Calculated properties

Crystal	Space group	System	Functional	Remark	Maximum zone-center phonon frequency (no LO-TO splitting) [cm-1]	experiment
TaGa	Cmcm, no. 63	-	DFT-r2SCAN	without LO-TO splitting	302	-
VAu$_{3}$	P4/nmm, no. 129	-	MACE-MPA-0 (machine-learned potential)	doubtful: it relaxed to a cell whose proportions differ from the given one's by over 8%; without LO-TO splitting	177	-
Rh$_{2}$In$_{3}$	P$\bar{3}$m1, no. 164	-0.8% [0001] uniaxial strain	DFT-r2SCAN	without LO-TO splitting	203	-
Co$_{3}$PtN	Pm$\bar{3}$m, no. 221	(001) biaxial strain, ε = +2%	DFT-PBEsol	without LO-TO splitting	645	-
InGa2BAs4	R3m	-0.8% biaxial strain in the (0001) plane	DFT-PBEsol	without LO-TO splitting	614	-
Tl$_{2}$SCl$_{4}$IBr	I4mm, no. 107	-	DFT-PBEsol	without LO-TO splitting	330	-
Y3As2Bi	P-3m1	-1.6% biaxial strain in the (0001) plane	DFT-PBEsol	without LO-TO splitting	205	-
Ga$_{4}$BiAs$_{3}$	P$\bar{4}$3m, no. 215	-	DFT-r2SCAN	without LO-TO splitting	244	-
CdIn$_{2}$PbAs$_{4}$	I$\bar{4}$2m, no. 121	-	DFT-r2SCAN	without LO-TO splitting	217	-
LiIrSe2	#164	-	GAM	without LO-TO splitting	192	-
Sc$_{6}$WO$_{12}$	R$\bar{3}$, no. 148	-	DFT-r2SCAN	without LO-TO splitting	840	-
ZnS	R3m	-	DFT-HSE06	without LO-TO splitting	339	ZnS (F-43m): highest zone-centre phonon = 278 cm⁻¹ (at 16 K, by Raman scattering)
rock-salt tantalum(IV) carbide	Fm$\bar{3}$m, no. 225	+3% [111] uniaxial strain	DFT-HSE06	without LO-TO splitting	559	-
Hf2VW	Fm-3m	-	DFT-PBEsol	without LO-TO splitting	191	-
TiTa2V3N6	P3m1	-	PET-OMat-S (machine-learned potential)	without LO-TO splitting	655	-
MgZrTeO6	P312	+2% biaxial strain in the (11-20) plane	DFT-HSE06	without LO-TO splitting	693	-
BaB$_{2}$SiS$_{6}$	P1, no. 1	-	DFT-r2SCAN	without LO-TO splitting	703	-
NbWCuAl$_{3}$	R3m, no. 160	-	PET-OMAD-S (machine-learned potential)	without LO-TO splitting	555	-
CaLaIr	P3m1, no. 156	at the lattice parameters of SrLaIr	DFT-PBEsol	without LO-TO splitting	169	-
Rb$_{3}$CrO$_{3}$F$_{3}$	R3, no. 146	-	DFT-r2SCAN	without LO-TO splitting	912	-
Sn$_{2}$TiO$_{4}$	P4$_{2}$/mbc, no. 135	-	DFT-PBEsol	without LO-TO splitting	639	-
Na2InGaSe4	I-42m	-	PET-MAD-S 1.6 (machine-learned potential)	without LO-TO splitting	255	-
aluminum orthoniobate	Cmmm, no. 65	-	MACE-MPA-0+D3(BJ) (machine-learned potential)	without LO-TO splitting	801	-
Sc3Se2S2	C2/m	+1% biaxial strain in the (001) plane	DFT-HSE06	without LO-TO splitting	313	-
Ga$_{2}$AlSbTe$_{3}$	Cm, no. 8	-	DFT (LDA)	without LO-TO splitting	359	-
L12 trinickel silicide	-	shear strain of +6.75% between the [110] and [001] directions	GFN1-xTB (tight binding)	without LO-TO splitting	173	-
Sn$_{2}$Zn$_{4}$SeTe$_{5}$	P3m1, no. 156	-	DFT-r2SCAN	without LO-TO splitting	158	-
SrZnInGa2	Imm2	-	PET-OMAD-S (machine-learned potential)	without LO-TO splitting	220	-
CaCd$_{2}$Sb$_{2}$	P$\bar{3}$m1, no. 164	-	PET-OMAD-S (machine-learned potential)	without LO-TO splitting	166	-
tellurium(VI) oxide	R$\bar{3}$c, no. 167	(0001) biaxial strain, ε = -1%	DFT-r2SCAN	without LO-TO splitting	862	-
CsRbH$_{2}$Br$_{4}$	I422, no. 97	-	DFT-r2SCAN	without LO-TO splitting	869	-
ZrNbAl$_{4}$	F$\bar{4}$3m, no. 216	(001) biaxial strain, ε = +1%	DFT-PBEsol	without LO-TO splitting	512	-